Simulation summary

MgLiH₃ [R3c, No. 161]
functional: r2SCAN
mass that the first step gives off as H2: 5.88 %

RuLi₂O₃ [C2/m, No. 12]
functional: HSE06
calculated least direct gap: 1.48 eV
density: 5.03 g/cm³
energy above competing phases: -29 meV/atom
observed: RuLi2O3 (monoclinic dimerized honeycomb (valence bond crystal), P21/m): band gap = 0.11 eV (single crystal, 300 K, infrared reflectance with Tauc-Lorentz fit)

HgGeS [P2₁/m, No. 11]
functional: G0W0 with spin-orbit coupling
calculated band gap: 0.8 eV

Cd2Pb2As3P [C2]
functional: r2SCAN+rVV10
bulk modulus: 53 GPa

PON₉ [P2₁/c, No. 14]
functional: HSE06+D3
calculated least direct gap: 5.61 eV
density: 1.83 g/cm³
energy above competing phases: 684 meV/atom

SbAsF₆OHCl₃ [Pnma, No. 62]
functional: r2SCAN+rVV10
density: 3.20 g/cm³
energy above competing phases: 53 meV/atom
cohesive energy: 3.29 eV/atom

AlTa₄C₃ MAX phase
functional: PBEsol
net moment: 0.0 μB per atom

(110) L12 Ir₃Zr surface
functional: r2SCAN
surface energy: 2.9 J/m²